DFT results

SevenNet-0 (machine-learned potential) predicts that L12 FePt3 (space group Pm-3m) (remark: not the ground state; without LO-TO splitting) has a highest-frequency Γ mode without LO–TO splitting of 137 1/cm.
PBEsol gives HgSe (space group P3₁21) (in the unit cell of HgS) a density of states N(E) averaged over approximately EF ± 0.4 eV of 0.379 states/eV per atom.
r²SCAN predicts that ordered AgTa₀.₅Nb₀.₅O₃ (space group C2) has a computed E_gap of 1.95 eV.
PBEsol gives WSnO₅ (space group Cc) (-1% strain applied along the [010] axis) a strain-induced change in total energy of 0.572 meV per atom and a uniaxial tensile stress (negative in compression) of -1.271 GPa.
PBE predicts that Hg2SeTe (space group R3m) (-1% uniaxial strain along [0001]) has a strain-induced change in total energy of 0.618 meV per atom and a uniaxial tensile stress (negative in compression) of -0.509 GPa.
As measured, Sn (I41/amd) has a highest zone-centre phonon of 125.1 cm⁻¹ (beta-Sn, body-centred tetragonal, 300 K, Raman scattering). PW91 predicts that β-Sn (space group I4₁/amd) (remark: without LO-TO splitting) has a highest-frequency Γ mode without LO–TO splitting of 124 1/cm.
PBE predicts that GeNbAsO₆ (space group P312) has a formation energy from the elements of -1.65 eV atom⁻¹.
AM05 predicts that CrSi (space group Pm-3m) has a density of states N(E) averaged over approximately EF ± 0.2 eV of 1.188 states/eV per atom, a mean Fermi speed of 3.386 10⁵ m/s, a spin polarization ratio near the Fermi energy of -9.36 %, a maximum spin magnetic moment on a single atom of 0.691 μB and a total energy with respect to the P213 structure of 234.2 meV per atom.